- Cu (Fm-3m), -1.6% biaxial strain in the (001) plane: PBEsol crystallographic density D<sub>x</sub> 9.428 g/cm3, ⟨d<sub>NN</sub>⟩ 2.479 Å, minimum first-shell distance around Cu 2.479 Å, distance from Cu to its farthest first-shell neighbor 2.528 Å, out-of-plane strain ε<sub>⊥</sub> for the (001) orientation 2.238 % [measured: unstrained Cu (fcc, Fm-3m): density = 8.9 g/cm³ (298 K)]
- Au2PdIn (P3m1): PBEsol bulk modulus B<sub>0</sub> 135 GPa
- 2H-SiC (P63mc): GLLB-SC computed electronic band gap 3.82 eV [measured: band gap = 3.3 eV (2H)]
- InN<sub>2</sub>Sc (P4/nmm): LAK effective mass of electrons 0.37 mₑ
- body-centered cubic Rb, (001)-plane biaxial strain: -0.8%: r2SCAN (remark: doubtful: the k-mesh, or the interpolation on it, may be too coarse) ab-plane electron-phonon resistivity at room temperature 4.981 μΩ cm, phonon-limited electrical resistivity ρ<sub>c</sub> at room temperature 4.975 μΩ cm, λ<sub>ep</sub> 0.098, electron mean free path at room temperature 53.42 nm [measured: unstrained Rb (Im-3m): resistivity = 12.5 μΩ cm (DC); unstrained Rb (bcc, Im-3m): resistivity = 13.1 μΩ cm (298 K)]
- Li<sub>2</sub>O (Fm-3m), (001)-plane biaxial strain: -1%: LDA average volume per atom 7.5 Å³/atom [measured: unstrained Li2O (Fm-3m): volume = 8.26 Å³/atom (diffraction)]
- Br<sub>3</sub>FNa<sub>4</sub> (Pm-3m): HSE06@PBE computed electronic band gap 5.89 eV
- Ti (Fm-3m): PET-OMAD-S (machine-learned potential) elastic modulus C<sub>11</sub> 87.37 GPa, elastic modulus C<sub>12</sub> 103.5 GPa, elastic modulus C<sub>44</sub> 50.33 GPa
- fluorite-type Cl<sub>2</sub>Sr (Fm-3m): PBEsol Voigt-Reuss-Hill Poisson ratio ν<sub>VRH</sub> 0.328, aggregate compressional wave velocity V<sub>P</sub> 4.271 km/s, aggregate shear-wave velocity V<sub>S</sub> 2.163 km/s, θ<sub>D</sub> from the mean sound velocity 239.0 K [measured: Poisson's ratio = 0.328 (fluorite, 300 K, Hill average from single-crystal constants, resonance), longitudinal speed of sound = 4.122 km/s (fluorite), transverse speed of sound = 2.168 km/s (fluorite, single crystal, 300 K, isotropic Hill average from single-crystal elastic constants, ultrasonic pulse), Debye temperature = 238.4 K (fluorite, 300 K, from elastic constants, Hill average from single-crystal constants)]
- B<sub>4</sub>P<sub>3</sub>Sb (P-43m): PBEsol crystallographic density D<sub>x</sub> 4.125 g/cm3, ⟨d<sub>NN</sub>⟩ 2.016 Å, cell parameter a 4.700 Å, mean bond length at the P site for 4-fold coordination 1.994 Å, mean bond length at the Sb site for 4-fold coordination 2.170 Å
- antifluorite Rb<sub>2</sub>Se, (001)-plane biaxial strain: +2.4%, cell clamped out of plane: PBE computed min. direct gap 1.935 eV
- LiPt<sub>7</sub> (Fm-3m): GFN1-xTB (tight binding) average volume per atom 15.6 Å³/atom [measured: volume = 14.41 Å³/atom (diffraction)]